Computed values

Q: What does HSE06+D3 give for Ba2GdInSe5 (Cmc21)?
A: The volume per atom is 28.5 Å3/atom.
Experimentally, it has a volume of 29.57 Å³/atom (153 K, diffraction).